First-principles data

HSE06 hybrid DFT gives RuIrGe2 in P4/mmm (on the lattice of RuNiGe2) a N(E) within ~0.2 eV of EF of 0.425 states/eV per atom and an avg. Fermi velocity vF of 5.660 10⁵ m/s.
HSE06+D3(BJ) gives Ba2GeI6 in R-3m an average volume per atom of 43.1 Å³/atom.
r2SCAN meta-GGA predicts that RuRh3Al4 in Pmmm has a theoretical energy gap of 0.00 eV.
B3LYP gives GdSeF in P4/nmm (on the lattice of GdSF) a theoretical energy gap of 1.70 eV.
r2SCAN meta-GGA predicts that Mn6SiGe2 in P-62m has a formation energy per atom of -0.27 eV per atom.
SevenNet-0 (machine-learned potential) gives Pb2ZrHfO6 in R3m (remark: without LO-TO splitting) a top zone-centre optical mode of 768 cm-1.
GGA-PBEsol gives La4Ti4SiGeO18 in Cm a formation energy per atom of -3.18 eV per atom.
DFT-LDA predicts that TiAuB in Cmcm has an average volume per atom of 12.1 Å³/atom.
GGA-PBEsol predicts that DyMn2GeSi in I4mm has an average volume per atom of 15.6 Å³/atom.
HSE06 hybrid DFT gives HfV2Al4 in I4/mmm a theoretical energy gap of 0.00 eV.
r2SCAN+rVV10 gives CoB in Pnma (-1.5% biaxial strain in the (010) plane) an average volume per atom of 7.4 Å³/atom. Experimentally, unstrained CoB (Pnma) has a volume of 7.86 Å³/atom (diffraction).
r2SCAN meta-GGA gives Na2PbCl4 in Cmmm a D_calc of 3.428 g/cm3, a nearest-neighbor distance averaged over all atoms of 2.875 Å, a unit-cell parameter a of 7.933 Å, a lattice parameter b of 11.60 Å, a lattice parameter c of 4.157 Å and an average distance from the Cl site to its first coordination shell of 2.881 Å.
GGA-PBEsol predicts that ZrRu6Si4 in P-6m2 has a C33 of 327.2 GPa, a C44 of 122.7 GPa, a Poisson's ratio (Hill) of 0.330, a longitudinal acoustic velocity (polycrystalline average) of 6.542 km/s, a transverse sound velocity vt of the polycrystalline aggregate of 3.296 km/s and a Debye temperature (elastic) of 456.8 K.
PBEsol0 gives Mg2CdZn2O5 in R3m a theoretical direct gap Eg,dir of 3.066 eV.
GGA-PBEsol gives HfNi2Si2 in I4/mmm (+2% uniaxial strain along [001], other dimensions held) an ab-plane electron-phonon resistivity at 300 K of 16.33 μΩ·cm, a phonon resistivity ρph parallel to c at T = 300 K of 8.881 μΩ·cm, a λe-ph of 0.287 and a mean free path le of conduction electrons at 300 K of 8.477 nm.
GGA-PBEsol predicts that SnGe3Si6 in R3m (+1.2% biaxial strain in the (0001) plane) (remark: doubtful: the gap is so narrow that the bands may be crossed or inverted) has a theoretical energy gap of 0.02 eV.
SevenNet-l3i5 (machine-learned potential) predicts that TiWRuC in P-6m2 has a Voigt–Reuss–Hill shear modulus of 68.09 GPa, a Young's modulus (Voigt–Reuss–Hill average) of 188.4 GPa, a C11 of 360.8 GPa, a C12 of 203.3 GPa, a C13 of 224.2 GPa and a C33 of 415.2 GPa.
r2SCAN meta-GGA gives Ag3In in P6_3/mmc an ab-plane electron-phonon resistivity at 300 K of 6.855 μΩ·cm, a phonon resistivity ρph parallel to c at T = 300 K of 5.473 μΩ·cm, a λe-ph of 0.338 and a mean free path le of conduction electrons at 300 K of 16.39 nm.
GGA-PBEsol predicts that NaGeP in P6_3mc has a bulk modulus B0 of 43 GPa.
r2SCAN meta-GGA gives Sr2Rh in Fm-3m (remark: doubtful: the average over energy may be far from the value at the Fermi level itself, and can even change the other way) a N(E) within ~0.2 eV of EF of 0.948 states/eV per atom.
SevenNet-l3i5 (machine-learned potential) predicts that Ir2PtZn4 in Cmmm has a bulk modulus B0 of 156 GPa.
r2SCAN meta-GGA predicts that BaAg2Ga in R-3m has a N(E) within ~0.2 eV of EF of 0.528 states/eV per atom, an avg. Fermi velocity vF of 5.845 10⁵ m/s, a Drude ħω_p (rms average over x, y and z) of 5.082 eV, a Drude ħω_p (ab-plane component) of 6.078 eV, an orientationally averaged ρλ figure of merit of 15.79 10⁻¹⁶ Ω m² and an ab-plane ρ × λ of 11.35 10⁻¹⁶ Ω m².
HSE06 hybrid DFT gives B3AlP3As in Amm2 an average volume per atom of 14.3 Å³/atom.
PET-OMAD-S (machine-learned potential) gives chalcopyrite AgTlSe2 in I-42d a lowest zone-center optical phonon frequency (negative if imaginary) of 32.40 cm-1, a lattice thermal conductivity at 300 K, averaged over x, y and z of 2.423 W m⁻¹ K⁻¹, an in-plane (⊥ c) lattice thermal conductivity at 300 K of 2.382 W m⁻¹ K⁻¹, a phonon thermal conductivity along the c-axis at 300 K of 2.506 W m⁻¹ K⁻¹ and an average κL at 300 K (isotopically pure) of 2.435 W m⁻¹ K⁻¹.